{"compound": "TlF", "system": "(010) slab, about 9 Å thick, with indium in place of the outermost thallium", "method": "GW (G₀W₀@r2SCAN)", "theoretical band gap [eV]": 4.32}
{"compound": "cubic EuHg", "space_group": "No. 221", "method": "HISS", "theoretical band gap [eV]": 0.00}
{"compound": "monoclinic Pd8CuIn2", "space_group": "No. 12", "method": "DFT-HSE06", "theoretical band gap [eV]": 0.00}
{"compound": "orthorhombic CsPb2Cl5(100) slab", "space_group": "No. 71", "system": "thickness t = 8.7 Å", "method": "HSEsol", "theoretical band gap [eV]": 4.23, "lab value": "bulk CsPb2Cl5 (tetragonal layered, I4/mcm): optical gap = 4.27 eV (optical absorption)"}
{"compound": "tetragonal MnNiCu2(100) slab", "space_group": "No. 139", "system": "thickness t = 5.3 Å", "method": "DFT-HSE06", "theoretical band gap [eV]": 0.00}
{"compound": "monoclinic Ti2Fe3Pt4", "space_group": "No. 12", "method": "HISS", "theoretical band gap [eV]": 0.00}
{"compound": "hexagonal La6RhSn2(10-10) slab", "space_group": "No. 189", "system": "thickness t = 22.0 Å", "method": "SOGGA", "theoretical band gap [eV]": 0.00}
{"compound": "TiPdSi", "space_group": "P-62m", "method": "DFT-PBEsol", "theoretical band gap [eV]": 0.00}
{"compound": "CsPSSe2", "space_group": "Immm", "system": "(110) surface, 11.4 Å film", "method": "DFT-HSE06", "theoretical band gap [eV]": 2.59}
{"compound": "monoclinic LiBaGaP2", "space_group": "No. 12", "method": "HISS+SOC", "theoretical band gap [eV]": 1.40}
{"compound": "monoclinic In3GaPAs3(010) slab", "space_group": "No. 8", "system": "thickness t = 4.2 Å", "method": "GW (G₀W₀@PBEsol)", "theoretical band gap [eV]": 2.82}
{"compound": "NiAu5Cu6", "space_group": "Cmmm", "system": "(010) surface, 11.7 Å film", "method": "r2SCAN+rVV10", "theoretical band gap [eV]": 0.00}
{"compound": "ordered W0.5Mo0.5", "system": "(111) slab, about 7 Å thick, with ruthenium in place of the outermost tungsten", "method": "DFT-HSE06", "theoretical band gap [eV]": 0.00}
{"compound": "tetragonal Fe2Pt3Ni(101) slab", "space_group": "No. 123", "system": "thickness t = 10.4 Å", "method": "DFT-HSE06", "theoretical band gap [eV]": 0.00}
{"compound": "monoclinic VPtSe3Te", "space_group": "No. 6", "system": "2D form, 1-layer", "method": "r2SCAN+D3(BJ)+SOC", "remark": "doubtful: so small a gap may close between the k-points", "theoretical band gap [eV]": 0.02}
{"compound": "MgAg2SnTe4", "space_group": "I-42m", "method": "DFT-r2SCAN", "theoretical band gap [eV]": 0.37}
{"compound": "orthorhombic CoPt5(010) slab", "space_group": "No. 65", "system": "thickness t = 11.6 Å", "method": "N12", "theoretical band gap [eV]": 0.00}
{"compound": "orthorhombic MgRh2Si(001) slab", "space_group": "No. 63", "system": "thickness t = 14.0 Å", "method": "DFT-HSE06", "theoretical band gap [eV]": 0.00}
{"compound": "tetragonal MgIn2SiN4", "space_group": "No. 121", "method": "DFT-HSE06", "theoretical band gap [eV]": 2.47}
{"compound": "rhombohedral ZnGa4As4S", "space_group": "No. 160", "method": "DFT-HSE06", "theoretical band gap [eV]": 1.35}
{"compound": "orthorhombic HgZn4SSe4", "space_group": "No. 22", "method": "DFT-HSE06", "theoretical band gap [eV]": 1.69}
{"compound": "tetragonal CuAsO4", "space_group": "No. 109", "method": "r2SCAN+D3(BJ)", "theoretical band gap [eV]": 0.00}
{"compound": "Nb8Au", "space_group": "I4/mmm", "system": "(110) surface, 13.7 Å film", "method": "DFT-PBEsol", "theoretical band gap [eV]": 0.00}
{"compound": "tetragonal LaYSbO2(100) slab", "space_group": "No. 107", "system": "thickness t = 5.9 Å", "method": "HSE12", "theoretical band gap [eV]": 0.00}
{"compound": "orthorhombic HfPd6Zn5", "space_group": "No. 65", "method": "DFT-HSE06", "theoretical band gap [eV]": 0.00}
{"compound": "orthorhombic KHg2AlS4(100) slab", "space_group": "No. 23", "system": "thickness t = 12.8 Å", "method": "DFT (LDA)", "theoretical band gap [eV]": 1.90}
{"compound": "Nb2Co", "system": "(101) slab, around 10 Å in thickness", "method": "DFT-HSE06", "theoretical band gap [eV]": 0.00}
{"compound": "tetragonal U2Cu4As5(101) slab", "space_group": "No. 139", "system": "thickness t = 3.9 Å", "method": "DFT-PBEsol", "theoretical band gap [eV]": 0.00}
{"compound": "face-centered cubic Pd(311) slab", "system": "thickness t = 8.2 Å", "method": "r2SCAN+SOC", "theoretical band gap [eV]": 0.00, "lab value": "bulk Pd (Fm-3m): band gap = 0 eV (a metal, no gap)"}
{"compound": "HfTaSi", "system": "(001) slab, thickness t ≈ 7 Å (ordered-cell indices), Nb substitution at the outermost Hf sites", "method": "DFT (LDA)", "theoretical band gap [eV]": 0.00}
{"compound": "monoclinic SnGeSe3", "space_group": "No. 14", "system": "2D form, 2L", "method": "DFT-HSE06", "theoretical band gap [eV]": 1.67}
{"compound": "cubic Rb2TiBr6", "space_group": "No. 225", "method": "DD-r2SCANH", "theoretical band gap [eV]": 3.78}